Compound	Symmetry	Case	Functional	Remark	Result	experiment
chalcopyrite AgGaSe2	I-42d	at 1 GPa	revPBE0	-	computed band gap 2.17 eV	AgGaSe2 (chalcopyrite, I-42d) at ambient pressure: band gap = 1.8 eV (298 K, direct)
Mn2O3	Ia-3	-	DFT-PBEsol	-	largest single-site spin moment (m$_{max}$) 3.448 μB	Mn2O3 (Pbca): ordered moment = 3.3 μB (for Mn, 2 K, neutron powder diffraction)
NbMoTi2O8	C222	-	DFT-PBEsol	-	magnetization M 0.21 μB/atom	-
InGa6As5Sb2	Imm2	-	vdW-DF-cx	doubtful: it includes the strain energy of another functional's geometry	formation enthalpy -0.23 eV atom⁻¹	-